First-principles data

Si2CGe (space group P-4m2) (at 7.5 GPa) was studied in GFN1-xTB (tight binding), where its mean density of states in a window of roughly ±0.2 eV centred on E_F equals 0.168 states/eV per atom and its average electron speed at the Fermi level equals 3.210 10⁵ m/s. Within DFT-r2SCAN, LiGa2Ge (space group P4/mmm) (remark: doubtful) is found to have an average electron speed at the Fermi level of 13.14 10⁵ m/s. HfSnSSe3 (space group Cm) was studied in MN15-L, where its calculated smallest direct gap equals 1.563 eV. ordered CuAl0.5Ga0.5SeTe (space group C2) was studied in DFT-PBEsol, where its E_form equals -0.37 eV/atom. ordered InGaS2.5Se0.5 (space group C2) (-3% uniaxial strain along [100]) was studied in DFT-r2SCAN (remark: without LO-TO splitting), where its ω_max(Γ) equals 361 cm⁻¹. KCdYF6 (space group P312) was studied in PET-MAD-S 1.6 (machine-learned potential), where its isotropic shear modulus μ (Hill approximation) equals 10.90 GPa, its Hill Young's modulus E_H equals 28.91 GPa, its elastic constant C11 equals 68.12 GPa, its elastic constant C12 equals 43.25 GPa, its elastic constant C13 equals 22.07 GPa and its elastic constant C33 equals 18.92 GPa. Within DFT-r2SCAN, IrB4 (space group R-3m) is found to have a mean density of states in a window of roughly ±0.2 eV centred on E_F of 0.297 states/eV per atom, a direction-averaged Drude plasma frequency of 4.480 eV, an intraband plasma frequency ω_p (E ∥ ab) of 4.471 eV, an ω_p ∥ c of 4.499 eV, a direction-averaged resistivity scaling figure of merit (ρ_0λ) of 13.02 10⁻¹⁶ Ω m² and a product of resistivity and electron mean free path in the ab plane of 12.95 10⁻¹⁶ Ω m². Within DFT-HSE06, Na2AgAsSe4 (space group I-4) is found to have an average electron effective mass of 1.11 m0. Within DFT-HSE06, NH4At (space group Imm2) is found to have a calculated smallest direct gap of 3.895 eV. Sr4MgAg (space group P4/mmm) was studied in DFT-HSE06 (remark: doubtful: it includes the strain energy of another functional's geometry), where its E_form equals -0.08 eV/atom. Within DFT-r2SCAN, Cs8AsPI2 (space group C2/m) is found to have a crystallographic density D_x of 3.397 g/cm^3, a nearest-neighbor distance averaged over all atoms of 3.601 Å, an a-axis lattice constant of 20.39 Å, a b lattice parameter of 6.327 Å, a lattice parameter c of 10.96 Å and a lattice parameter β (conventional cell) of 100.3 degrees. Within DFT (LDA), magnesium selenate (space group Pmn2_1) is found to have a hole effective mass (harmonic mean over directions) of 2.402 m0. Within DFT-PBEsol, ordered Rb0.5Li0.5GaS2 (space group I-4) (+1% biaxial strain in the (100) plane) is found to have a lowest optical phonon frequency at Γ (imaginary shown as negative) of 59.49 cm⁻¹. Within rVV10, CdGe2I6 (space group C2/m) is found to have a calculated smallest direct gap of 2.222 eV. In experiments on unstrained FeGe2 (I4/mcm), the band gap is 0 eV (metallic, no gap). Within r2SCAN+rVV10, CuAl2-type iron digermanide (-1.6% uniaxial strain along [001]) is found to have a calculated E_gap of 0.00 eV. ordered Rb0.5Na0.5Mg0.25Zn0.75As (space group Fmm2) (at 4.5 GPa) was studied in DFT-r2SCAN, where its lowest optical phonon frequency at Γ (imaginary shown as negative) equals 79.43 cm⁻¹.